Within LDA, Ca2CdO3 (P-3m1) is found to have an average electron effective mass of 0.38 m_0.
Within PBEsol, Ti2Zn3Rh3 (R-3m) is found to have a mean atomic volume of 14 Å³/atom.
Within HSE06+D3, beta-PbO (Pbcm) is found to have a mean atomic volume of 20 Å³/atom. In experiments on it, the volume is 19.30 Å³/atom (diffraction).
Within HSE06+D3(BJ), C2H14F4O5TeZr (#2) is found to have a formation energy from the elements of -1.3 eV atom⁻¹.
Within PBEsol, Ce2AgAuSi2 (#156) is found to have a mean atomic volume of 21 Å³/atom.
Within PBEsol, MnCo5Ga6 (#71) is found to have a formation energy from the elements of -0.3 eV atom⁻¹.
W2MoSe3STe2 (#1) (ordered Cm structure with 42% unlike-atom pairs) was studied in HSE06+D3, where its mean atomic volume equals 21 Å³/atom.
Ga2B2P3Sb (#160) was studied in r²SCAN, where its directionally averaged hole effective mass (harmonic mean) equals 0.235 m_0.